In experiments on Ge2Bi2Te5 (P-3m1), the formation enthalpy is -210 kJ/mol (powder, 298 K, EMF of concentration cells). Calculations on hexagonal Ge2Bi2Te5 (space group P-3m1) with DFT-LDA yield an energy of formation of -0.14 eV/atom.

Calculations on BaAg₂SiTe₄ (space group I222) with DFT-LDA yield an energy of formation of -0.47 eV/atom.